DFT results

According to r2SCAN, monoclinic GaAl3As4 (space group Cm, #8) (+1.5% [001]/[010] shear strain) has a hole mass (harmonic mean over directions) of 0.280 m_e, an energy relative to the unstrained cell of 0.729 meV/atom and a shear stress of 0.680 GPa. According to PBE+D3(BJ), CuInI4 (space group R-3m) (+3% biaxial strain in the (0001) plane) has a volume of 32.5 Å³ per atom. According to PBE, wurtzite InP has a lattice constant a of 4.206 Å, a lattice constant c of 6.902 Å, a density of 4.578 g/cm³, a mean distance to the nearest neighbour of 2.578 Å and a shortest distance from In to another atom of 2.578 Å. Experimentally, InP (P63mc) has a = 4.142, c = 6.801 Å (nanostructure, X-ray diffraction). Experimentally, InP (cubic, F-43m) has a density of 4.79 g/cm³. According to PBE, orthorhombic GeSi9 (space group Imm2, #44) has a computed band gap of 0.51 eV. According to LDA, a freestanding sheet of Sb2Se2Te has an electron affinity of 4.82 eV. According to GFN1-xTB (tight binding), tetragonal Ga4PAs2Sb (space group I-42m, #121) has an elastic constant C44 of 37.54 GPa, a Poisson's ratio (Hill average) of 0.289, a Vickers hardness (empirical estimate) of 4.425 GPa, a longitudinal speed of sound in a polycrystal of 4.496 km/s, a transverse speed of sound in a polycrystal of 2.450 km/s and an elastic Debye temperature of 279.3 K. According to PBE, trigonal Si2GeSn (space group P3m1, #156) (-3% uniaxial deformation along [11-20]) has a density of states within about 0.2 eV of the Fermi level of 0.077 states/eV per atom. At the MACE-MPA-0 (machine-learned potential) level, monoclinic ScIn3O6 (space group Cm, #8) shows a shear modulus (Hill average) of 37.55 GPa, a Young's modulus (Hill average) of 102.9 GPa, a Poisson's ratio (Hill average) of 0.370, a longitudinal speed of sound in a polycrystal of 5.487 km/s, a transverse speed of sound in a polycrystal of 2.494 km/s and an elastic Debye temperature of 352.9 K. At the PBE level, Pb4Nb2O9 (space group P-3m1) (at 8 GPa) shows a hole mass (harmonic mean over directions) of 1.666 m_e. At the PBE level, orthorhombic VSi (space group Amm2, #38) shows an energy of formation of -0.35 eV per atom. According to PBE, Sr2Zr2As3Cl3 (space group Amm2) (remark: doubtful) has a density of states within about 0.2 eV of the Fermi level of 0.138 states/eV per atom. At the PBEsol level, trigonal HfSi7C8 (space group P3m1, #156) shows a density of 4.463 g/cm³, a mean distance to the nearest neighbour of 1.906 Å, a lattice constant a of 3.123 Å, a lattice constant c of 20.75 Å and a mean distance from the Hf site to its 4 nearest neighbours of 2.096 Å. At the PBE level, hexagonal WC (space group P-6m2, #187) ((0001)-plane biaxial strain: -0.5%) (remark: without LO-TO splitting) shows a top optical phonon of 609 cm⁻¹. At the PBE level, rhombohedral TaTi4C5 (space group R-3m, #166) ((0001)-plane biaxial strain: +1.5%) shows a computed band gap of 0.00 eV. At the PET-OMat-S (machine-learned potential) level, monoclinic Sc5InAlN7 (space group Cm, #8) shows an energy of formation of -1.49 eV per atom. At the SCAN level, AgCuSn2 (space group Pnnm) shows a computed band gap of 0.00 eV. According to LDA, orthorhombic VCl2I2 (space group Cmmm, #65) (with the lattice vectors of TaCl2I2) has a net moment of 0.20 μB per atom. According to LDA, cubic TaGe (space group F-43m, #216) (4 GPa) has a density of states within about 0.2 eV of the Fermi level of 0.813 states/eV per atom and a mean Fermi velocity of 3.888 10⁵ m/s. According to r²SCAN+D3(BJ)-ATM, a freestanding sheet of GaSe (+1.5% in-plane uniaxial strain perpendicular to the shortest lattice vector) has an ionization potential of 6.02 eV. At the r2SCAN level, tetragonal Mg14CuMnO16 (space group P4/mmm, #123) ((001)-plane biaxial strain: -1.6%) shows a net moment of 0.16 μB per atom. According to MACE-MPA-0 (machine-learned potential), trigonal ScGaN2 (space group P3m1, #156) ((11-20)-plane biaxial strain: +4.5%) has an energy relative to the unstrained cell of 32.28 meV/atom and a mean in-plane stress, positive in tension of 8.827 GPa. According to r²SCAN+rVV10, Zr2Ti2Hf3Si5 (space group C2) (at 3 GPa) has a density of states within about 0.4 eV of the Fermi level of 0.612 states/eV per atom. At the PBE level, tetragonal Li2YInO4 (space group I-4m2, #119) shows a lowest optical phonon at the zone centre (negative if imaginary) of 48.21 cm⁻¹. At the PBEsol level, orthorhombic FeMn2Pt (space group Pmmm, #47) (with the lattice vectors of FePd2Pt) shows a net moment of 2.46 μB per atom. According to PBEsol, a freestanding sheet of In5GaSe6 (remark: doubtful) has an electron affinity of 4.30 eV. At the r2SCAN level, FePtNi6 (space group Cmcm) shows a net moment of 0.99 μB per atom. At the PBE+U level, orthorhombic LiPVO4 (space group Cmcm, #63) shows a net moment of 0.00 μB per atom. According to PBEsol, monoclinic Mg3Zn2O5 (space group C2/m, #12) (-3% uniaxial deformation along [001]) has a volume of 9.4 Å³ per atom. At the PBE level, tetragonal Nb8Ni2SnSi (space group P422, #89) ((110)-plane biaxial strain: +2.25%) shows a density of states within about 0.4 eV of the Fermi level of 0.941 states/eV per atom. At the SevenNet-l3i5 (machine-learned potential) level, A15 Mo3Si (space group Pm-3n) shows a shear modulus (Hill average) of 75.39 GPa, a Young's modulus (Hill average) of 206.6 GPa, an elastic constant C11 of 385.2 GPa, an elastic constant C12 of 205.3 GPa, an elastic constant C44 of 66.98 GPa and a Poisson's ratio (Hill average) of 0.370. In the lab, it shows a Young's modulus of 304.11 GPa, a C11 of 505 GPa (single crystal, nanoindentation) and a C44 of 130 GPa (single crystal, nanoindentation). According to HSEsol, rhombohedral VCr2AlO6 (space group R3, #146) ((0001)-plane biaxial strain: +1%) (remark: not the ground state) has a net moment of 0.80 μB per atom. At the PBE level, rhombohedral InAl3O6 (space group R32, #155) (ordering with R3 symmetry, 38% of pairs unlike) shows a mean electron mass of 0.35 electron masses.